Computed values

MgHfIrAl [F$\bar{4}$3m] / HSE06 / calculated E$_{gap}$: 1.52 eV
Lu2Se3 [R-3c] / r2SCAN / ΔE$_f$: -2.07 eV atom⁻¹
Ta$_3$AlC$_2$ [P6$_3$/mmc] / PET-OMAD-S (machine-learned potential) / mean atomic volume: 13.1 Å3/atom [expt.: volume 13.32 Å³/atom (293 K, diffraction)]
FeRh$_4$ [I4/m] / SOGGA (remark: not the ground state) / magnetic moment per atom: 0.60 μB/atom
HfZrGe$_2$O$_8$ [I$\bar{4}$m2] / vdW-DF3-opt2 / mean atomic volume: 11.8 Å3/atom
Ca$_3$S$_2$Te [P$\bar{3}$m1], -2.25% biaxial strain in (0001), no Poisson relaxation / r2SCAN / wavenumber of the lowest-lying optical phonon at the Brillouin zone centre (negative if imaginary): 102.5 cm^-1
HfPd2 [I4/mmm] / r2SCAN / wavenumber of the lowest-lying optical phonon at the Brillouin zone centre (negative if imaginary): 133.0 cm^-1
BiAsO4 [I41/a] / HSE06 / calculated lowest direct band-gap energy E$_{dir}$: 4.587 eV
Co3PdN [Pm-3m] / PBEsol+DMFT / largest local d moment surviving at long times in the paramagnet: 1.092 μ_B / maximum equal-time d-shell moment: 1.703 μ_B / quasiparticle mass renormalization: 3.244
Ca$_2$SeF$_2$ [P$\bar{3}$m1] / r2SCAN+D3(BJ)-ATM / mean high-frequency relative permittivity: 3.407 / n$_∞$ (orientational average): 1.846 / birefringence Δn (n$_e$ − n$_o$): -0.104
Cd$_5$SeTe$_4$ [R3m] / PBEsol / harmonic mean of the directional hole effective masses: 0.124 m_e / shear modulus (VRH average): 14.28 GPa / modulus of elasticity (Hill average): 38.54 GPa / elastic constant C$_{11}$: 65.80 GPa / elastic constant C$_{12}$: 33.01 GPa
Br$_2$ICl [C2/m], (001) plane strained biaxially by -3% / HSE06+D3 / wavenumber of the lowest-lying optical phonon at the Brillouin zone centre (negative if imaginary): -70.72 cm^-1